DFT results

LDA predicts that Pd$_{3}$Se$_{4}$ in C2/m has a mean atomic volume of 18.4 Å3/atom.
r²SCANh predicts that Ta$_{2}$ZnO$_{6}$ in Pbcn has a mean atomic volume of 11.3 Å3/atom. As measured, Ta2ZnO6 (Pbcn) has a volume of 11.32 Å³/atom (diffraction).
r²SCAN+rVV10 predicts that Cu9Sc5Se12 in P31m has a mean atomic volume of 19.4 Å3/atom.
r2SCAN gives Ta$_{5}$Ti$_{10}$C$_{12}$ in P31m a mean atomic volume of 11.3 Å3/atom.
r2SCAN predicts that Pb$_{2}$RbCs$_{3}$Si$_{2}$ in I$\bar{4}$c2 has a mean atomic volume of 42.9 Å3/atom.
PBEsol gives Li2BC in R3m a mean atomic volume of 9.8 Å3/atom.
r²SCAN+rVV10 predicts that BaLiN in P4/nmm has a mean atomic volume of 19.8 Å3/atom.
r2SCAN gives K2Au3 in Immm a mean atomic volume of 27.0 Å3/atom. In experiments on it, the volume is 27.04 Å³/atom (diffraction).
r2SCAN predicts that WSr$_{3}$O$_{6}$ in P2$_{1}$/c has a mean atomic volume of 14.3 Å3/atom.
r2SCAN predicts that Sc$_{3}$As$_{2}$S in P6$_{3}$/mmc has a mean atomic volume of 19.8 Å3/atom.
r²SCAN+rVV10 predicts that Be$_{2}$ZnHgTe$_{4}$ in Pc has a mean atomic volume of 26.4 Å3/atom.
HSEsol gives KCuSn2Te3 in P63mc a mean atomic volume of 30.4 Å3/atom.